Simulation summary

- orthorhombic Pt1 Si1 Zr1 [Pnma]: PBEsol volume per atom 16.1 A^3/atom [observed: volume = 16.17 Å³/atom (295 K, diffraction)]
- cubic BAs [F-43m], at 6 GPa: PET-OMAD-S (machine-learned potential) volume per atom 13.1 A^3/atom [observed: BAs (F-43m) at ambient pressure: volume = 13.63 Å³/atom (diffraction)]
- rhombohedral H1 I1 O1 Zr1 [R-3m], at a pressure of 2 GPa: r²SCAN+D3(BJ) volume per atom 15.3 A^3/atom
- orthorhombic Ag2 Cu1 Pt1 [Cmmm]: PET-OMat-S (machine-learned potential) volume per atom 15.8 A^3/atom
- orthorhombic Al2 As1 In2 N3 [Cmm2]: PBEsol+D3 volume per atom 15.2 A^3/atom
- orthorhombic B1 Pd2 [Pnnm], ε_[001] = -1%, uniaxial: PBEsol volume per atom 12.4 A^3/atom [observed: unstrained B1 Pd2 (Pnnm): volume = 12.47 Å³/atom (diffraction)]
- monoclinic Ge1 Na2 Se4 Zn1 [Pc]: PBEsol volume per atom 25.2 A^3/atom
- cubic Cl6 Po1 Rb2 [Fm-3m]: LDA volume per atom 27.6 A^3/atom